hydrogen chloride (I4mm, #107) (at 1.5 GPa) was studied in DFT-HSE06, where its computed VBM–CBM gap equals 6.42 eV. IrSi2U (Immm, #71) was studied in PET-OMat-S (machine-learned potential), where its shear modulus (VRH average) equals 54.35 GPa, its VRH-averaged elastic modulus E equals 145.4 GPa, its Poisson's ratio (Voigt–Reuss–Hill average) equals 0.338, its longitudinal wave velocity of the polycrystalline aggregate equals 4.411 km s⁻¹, its polycrystalline shear wave velocity equals 2.181 km s⁻¹ and its Debye temperature Θ_D from the average sound velocity equals 279.8 K. C4CrMo2W (Pmm2, #25) (Pmm2 order with 22% unlike pairs) was studied in SevenNet-l3i5 (machine-learned potential), where its relative energy vs. the Pmm2 ordering with 44% heteroatomic pairs equals -11.53 meV atom⁻¹. Pd7Ta (Fm-3m, #225) was studied in PET-OMat-S (machine-learned potential), where its atomic volume equals 15.4 Å³/atom. GeSiTiZr3 (P-6m2, #187) was studied in MACE-MPA-0 (machine-learned potential), where its formation enthalpy equals -0.54 eV per atom. IrO6Sc3 (R-3, #148) was studied in r2SCAN-L (remark: doubtful: it includes the strain energy of another functional's geometry), where its formation enthalpy equals -2.96 eV per atom. FeSi-type manganese silicide was studied in DFT-PBEsol, where its atomic volume equals 11.2 Å³/atom. As measured, MnSi (P213) has a volume of 11.82 Å³/atom (diffraction). Rh3AgCu4 (P2/m) was studied in PET-OMat-S (machine-learned potential), where its atomic volume equals 13.5 Å³/atom. Within AM05, La2Rh4FeSb3 (P-4m2) (on the lattice of La2Rh4FeAs3) is found to have a magnetic moment per atom of 0.31 Bohr magnetons per atom. Ni4Si5V (P3m1, #156) (on the lattice of VPt4Si5) was studied in DFT-r2SCAN, where its density of states within about 0.2 eV of the Fermi energy equals 0.550 states/eV per atom. Within r2SCANh, magnesium aluminium oxide spinel (Fd-3m, #227) (-1.5% biaxial strain in the (110) plane, other dimensions held) is found to have a computed VBM–CBM gap of 7.35 eV. Within DFT-r2SCAN, CoPd2 (Cmcm, #63) is found to have a wavenumber of the lowest-lying optical phonon at the Brillouin zone centre (negative if imaginary) of 116.8 1/cm. NbO6Sr2V (C2/m, #12) (spins ferromagnetic) was studied in DFT-HSE06 (remark: doubtful), where its largest atomic spin magnetic moment equals 1.507 Bohr magnetons. wolframite-type NiMoO4 (P2/c) (spins up-up-down) was studied in DFT (LDA), where its magnetic moment per atom equals 0.10 Bohr magnetons per atom. Fe2Ni (Cmcm, #63) was studied in DFT (LDA), where its atomic volume equals 10.3 Å³/atom. BiCu4In3 (C2/c, #15) was studied in r2SCAN+SOC, where its density of states within about 0.4 eV of the Fermi energy equals 0.344 states/eV per atom.